DFT results

hybrid DFT (HSE06) predicts that Er2Zr2O7 (C2/m, #12) has a computed bandgap of 5.71 eV. DFT-PBEsol predicts that the La2Ti2O7 (110) surface (C2/m, #12) (17.3 Å slab) has a computed bandgap of 3.84 eV. In experiments on bulk La2Ti2O7 (P21), the optical gap is 4.0 eV. BLYP predicts that the Cu2AsCl (11-20) surface (P3m1, #156) (10.0 Å slab) has a computed bandgap of 0.00 eV. DFT (r2SCAN) gives the CsNiI3 (10-10) surface (P6_3/mmc, #194) (13.7 Å slab) (remark: not the ground state) a computed bandgap of 1.27 eV. In the lab, bulk CsNiI3 (P63/mmc) shows an optical gap of 1.47 eV (powder, diffuse reflectance). hybrid DFT (HSE06) gives Ag2CoAlS4 (C2, #5) a computed bandgap of 0.00 eV. DFT (r2SCAN) gives the PtPd2Cu (001) surface (Cmcm, #63) (7.6 Å slab) a computed bandgap of 0.00 eV. DFT (r2SCAN) predicts that the (100) surface of LaNiGe (P4/nmm) (10.5 Å film) has a computed bandgap of 0.00 eV. hybrid DFT (HSE06) gives La2PtNiZn4 (Amm2, #38) a computed bandgap of 0.00 eV. DFT (LDA) predicts that K2LiBP2 (C2/m, #12) has a computed bandgap of 1.54 eV. B3PW91 gives NaBa4Ta3O12 (Im-3m) a computed bandgap of 4.94 eV. vdW-DF-cx gives the MoCr (110) surface (Pm-3m, #221) (12.7 Å slab) a computed bandgap of 0.00 eV. hybrid DFT (HSE06) gives Co8N (Fm-3m) a computed bandgap of 0.00 eV.